GaB4P4Sb (I-4) / DFT (PBEsol) / volume: 14.1 Å³ per atom
pyrite-type GeN2, (001)-plane biaxial strain: +1% / r2SCAN meta-GGA / volume: 8.7 Å³ per atom
SbAsTe3 (Cm) / r2SCAN+D3(BJ) / volume: 31.4 Å³ per atom
tetragonal hafnium oxide / DFT-LDA / volume: 10.4 Å³ per atom; vs lab value: HfO2 (P21/c): volume 11.53 Å³/atom (diffraction)
In4NSbPAs (Cm) / optB88-vdW / volume: 26.6 Å³ per atom
AlB3As4 (R3m), at 4 gigapascals / MACE-MPA-0 (machine-learned potential) / volume: 15.3 Å³ per atom
Mg2VTaN4 (P2/m) / DFT (PBEsol) / volume: 9.8 Å³ per atom
Na2LaSbTe4 (P2/m) / r2SCAN meta-GGA / volume: 33.5 Å³ per atom